Crystal	Space group	System	experiment	Method	Largest local magnetic moment (spin contribution) [Bohr magnetons]	Strain energy [meV per atom]	Uniaxial tensile stress (negative in compression) [GPa]
BrCrS	Pmmn, #59	uniaxial strain ∥ [001]: +1.6%	unstrained BrCrS (orthorhombic FeOCl-type, Pmmn): ordered moment = 3.09 μB (for Cr, 1.8 K, neutron powder diffraction)	rev-vdW-DF2	2.885	0.226	0.315